Simulation summary

crystal  space group  case  theory  volume [Å³ per atom]  observed
Ge4Hf3Pd4Zr  Pm, #6  -  PET-OMat-S (machine-learned potential)  17.1  -
Mo4NbW2  C2/m, #12  -0.8% axial strain in the [001] direction  r2SCAN meta-GGA  16.0  -
HgI  I4/mmm  -  r2SCAN+D3(BJ)  35.9  volume 34.92 Å³/atom (150 K, diffraction)
Ag3Cu  Pmmn, #59  -  HSE06 hybrid DFT  16.4  -
Gd2Au2In  P4/mbm  -  MACE-MPA-0 (machine-learned potential)  24.6  -
N2Rh  Pnnm, #58  +1.6% axial strain in the [010] direction  PET-OMat-S (machine-learned potential)  9.4  -
Ag8AuLa10Zn  I4/mmm, #139  -  GGA-PBEsol  26.2  -
Al3CNb5  P63/mcm, #193  -  GGA-PBEsol  15.4  -
C12H8AgN5O3  C2, #5  under 4.5 GPa  r2SCAN+rVV10  8.9  C12H8AgN5O3 (C2) at ambient pressure: volume 11.46 Å³/atom (293 K, diffraction)
Sb2Se2Te  R-3m  at 1 GPa  rVV10  29.3  Sb2Se2Te (R3m) at ambient pressure: volume 28.79 Å³/atom (diffraction)
SiO2  I4/m  -  r2SCAN meta-GGA  9.4  SiO2 (P3121): volume 12.58 Å³/atom (diffraction)
BaHSe2Y  P4/mmm, #123  -  CAM-B3LYP  26.8  -
hexagonal GaP  -  -  GGA-PBEsol  20.1  GaP (F-43m): volume 20.24 Å³/atom (diffraction)
AgAu4Eu2Sn3  P-4m2, #115  -  PET-OMat-S (machine-learned potential)  24.8  -
Al4CoIr2Ni  P4mm, #99  -  PET-OMat-S (machine-learned potential)  12.8  -
Mn3P  I-4, #82  -1.6% axial strain in the [001] direction  GGA-PBEsol  10.4  unstrained Mn3P (I-4): volume 12.13 Å³/atom (diffraction)
La3S4  Cmmm, #65  -  PET-MAD-S 1.6 (machine-learned potential)  29.5  La3S4 (I-43d): volume 23.76 Å³/atom (diffraction)
Cu3Ge  Pm-3m, #221  -  PBEsol+D3(BJ)  11.8  -
Cu7LuO12  Im-3, #204  -  GGA-PBEsol  9.4  -
MoSe8Sn2Ti  C2/m, #12  -  PET-OMat-S (machine-learned potential)  26.4  -
Y4Al5Zn  Amm2  +1% uniaxial strain along [100]  GGA-PBEsol  21.7  -
Nb3Ru4In  R-3m  +1.5% biaxial strain in the (0001) plane  HSE12s  15.8  -
IrAg2CuAl4  P3m1  +1.5% biaxial strain in the (0001) plane  PET-OMat-S (machine-learned potential)  16.3  -
Mg6SnO8  Fm-3m  -  GGA-PBEsol  10.4  -
AgBi3S5  C2/m, #12  +1.5% isotropic strain within the (100) plane  GGA-PBEsol  24.2  unstrained AgBi3S5 (C2/m): volume 24.46 Å³/atom (diffraction)
ScO2  C2/m  +1.2% biaxial strain in the (001) plane  r2SCAN meta-GGA  10.7  -
As4Ba3Bi  Immm, #71  +1.5% axial strain in the [001] direction  HISS  33.7  -
CoHf2Si2  C2/m, #12  -1.5% isotropic strain within the (001) plane  GGA-PBEsol  14.9  -
Al2CrO8Te  Cmmm, #65  -  r2SCAN meta-GGA  9.6  -
Ta7V  Pmmm  +1.6% biaxial strain in the (100) plane  r2SCAN meta-GGA  17.8  -
SrCoS2  P4/nmm  -  PET-OMat-S (machine-learned potential)  19.9  -
C18H8B2N4O4  P-1  at 2 GPa  r2SCAN+D3(BJ)  9.9  C18H8B2N4O4 (P-1) at ambient pressure: volume 11.64 Å³/atom (173 K, diffraction)